Zr4Ru2NiGa (space group R-3m), -0.8% [0001] uniaxial strain by r²SCAN → calculated energy band gap 0.00 eV
Rh3CoCu6Al2 (space group Cm) by PBEsol → magnetic moment per atom 0.19 μB/atom
Mg2Al2CdS6 (space group C2/m) by PBEsol → m_h* (harmonic average over directions) 0.640 mₑ
Ir4CuAuZn6 (space group C2/m), ordered, space group C2/m by r²SCAN (remark: doubtful) → near-Fermi-level density of states (DOS, window half-width ≈ 0.4 eV) 0.231 states/eV per atom
Ba2LaTaO6 (space group P21/c), +4.5% shear deformation between [001] and [010] by PBEsol → calculated energy band gap 3.54 eV
KAlSe2 (space group I4/mcm), +1.2% equibiaxial strain in (001) by HLE17 → E_onset (α = 10 μm⁻¹) 4.479 eV, 589 nm reflectivity 13.11 %, refractive index n (λ = 589 nm) 2.135, extinction coefficient k at 589 nm 0.000, refractive index n (λ = 193 nm) 2.525, extinction coefficient k at 193 nm 1.671
rutile stannic oxide (space group P42/mnm) by HSE03 → calculated smallest valence-to-conduction band gap at the same k-point 2.419 eV [measured: band gap = 3.8 eV (rutile, powder, UV-vis-NIR diffuse reflectance)]
Zr3O (space group P6322) by PBEsol → average volume per atom 17.4 Å³/atom [measured: Zr3O (R-3c): volume = 17.83 Å³/atom (diffraction)]